DFT results

Crystal	Space group	System	observed	Theory	Remark	Result
alpha-tungstia	P4/ncc, no. 130	(100)-oriented surface, film thickness 7.9 Å	bulk WO3 (P21/c): smallest direct gap 3.5 eV (direct optical gap, photoelectrochemical)	HSE06	-	calculated smallest direct gap 3.476 eV
B2CTe	R3m	As substituting for Te, 25% As	-	LDA	-	density of states within about 0.4 eV of the Fermi level 0.173 states/eV per atom
rhombohedral In₅N₂As₃	R3m, no. 160	(112̄0)-oriented surface, film thickness 5.9 Å	-	r2SCAN	doubtful: it includes the strain energy of another functional's geometry	surface energy 0.49 J/m2
orthorhombic AuAl	Pnma, no. 62	(001)-oriented surface, film thickness 12.5 Å	-	LDA	-	work function 4.54 eV
tetradymite-type Sb₂SeTe₂	-	two-dimensional structure, layer number N = 1	bulk Sb2SeTe2 (R-3m): band gap 0.34 eV (296 K, optical transmission)	rVV10	-	calculated band gap 0.63 eV
rhombohedral WSSe	R3m, no. 160	two-dimensional structure, 3 ML	WSSe (alloy, P63/mmc): optical gap 1.77 eV (1 layer, micro-photoluminescence peak)	HSE06@PBE	-	calculated smallest direct gap 1.224 eV
wurtzite AlN	P63mc	(10-10) surface, 8.1 Å film	AlN (wurtzite, P63mc): electron affinity 1.9 eV (298 K)	vdW-DF-cx	-	electron affinity 3.05 eV
NbWO₄	-	(010)-oriented slab, ~11 Å slab cut parallel to {110} of the tetragonal parent structure, with Se occupying the outermost O sites	-	PBE	-	density of states within about 0.2 eV of the Fermi level 0.696 states/eV per atom
cobalt monoaluminide (CoAl)	-	(110)-oriented slab, thickness ≈ 8 Å, Fe substituted for the outermost Al	-	PBEsol	-	density of states within about 0.2 eV of the Fermi level 0.885 states/eV per atom; spin polarisation near the Fermi level -41.16 %; largest spin moment on one atom 2.825 μB
SnPtS4	C2/m	-	-	rSCAN	doubtful: it includes the strain energy of another functional's geometry	formation energy -0.48 eV/atom
orthorhombic PdAu₂	Cmcm, no. 63	(001)-oriented surface, film thickness 6.2 Å	-	PBE	-	surface energy 1.18 J/m2
orthorhombic ordered Hf₀.₂₅Zr₀.₇₅O₂	Amm2, no. 38	substitutional Y on the Zr site (site 2 of 2), substitution level 1/6	-	PBEsol	-	substitution energy 2.16 eV
wurtzite cadmium(II) telluride	P6₃mc, no. 186	neutral Cd vacancy, 36-site supercell, μ_Cd at the Cd-rich limit	-	MACE-MPA-0 (machine-learned potential)	-	formation energy 1.42 eV
trigonal ordered Ge₀.₅SiSn₀.₅C	P3m1, no. 156	(112̄0)-oriented surface, film thickness 7.1 Å	-	PBE+D3	-	ionization energy 4.20 eV
monoclinic Al₂GeSiO₇	Cm, no. 8	(010)-oriented surface, film thickness 3.9 Å	-	PBEsol	-	ionization energy 5.73 eV
trigonal InGa₅P₃As₃	P31m, no. 157	(101̄0)-oriented surface, film thickness 18.1 Å	-	PW91	-	ionization energy 5.00 eV
gallium(III) antimonide (GaSb)	-	(100)-oriented slab, with a thickness of about 11 Å	-	rev-vdW-DF2	-	lattice constant a 3.085 Å; lattice constant b 5.440 Å; mean distance to the nearest neighbour 2.864 Å; height between the outermost atoms 9.368 Å
rhombohedral Pd₂Cu₃	R3̄m, no. 166	-	-	PET-OMat-S (machine-learned potential)	-	elastic constant C44 49.07 GPa
orthorhombic ordered Ga₀.₈Al₀.₂Sb	Imm2, no. 44	(100)-oriented surface, film thickness 6.6 Å	-	PBE	-	electron affinity 4.53 eV
1T-palladium ditelluride	-	(101̄0)-oriented surface, film thickness 7.1 Å	-	LDA	-	density of states within about 0.2 eV of the Fermi level 0.263 states/eV per atom
triclinic InGa₂Al₃As₆	P1, no. 1	neutral O in an interstitial position, 24 atoms per supercell	-	HSE06	-	calculated widest gap near the Fermi level 1.537 eV; calculated gap between filled and empty levels 1.537 eV
orthorhombic Ni₃GeSi₂	Pmmn, no. 59	-	-	MACE-MPA-0 (machine-learned potential)	-	volume 12.1 Å³/atom
Co3NiSi8	Cmmm	neutral Si interstitial, 24-atom cell, from the pure elements	-	PBEsol	-	formation energy 3.17 eV
trigonal ordered W₀.₅Mo₀.₅SSe	P3m1, no. 156	substitutional Bi on the Se site (site 1 of 4), substitution level 1/12	W0.5Mo0.5SSe (alloy, P63/mmc): optical gap 1.74 eV (nanostructure, UV-Vis absorbance)	vdW-DF-cx	-	calculated widest gap near the Fermi level 0.439 eV; calculated gap between filled and empty levels 0.000 eV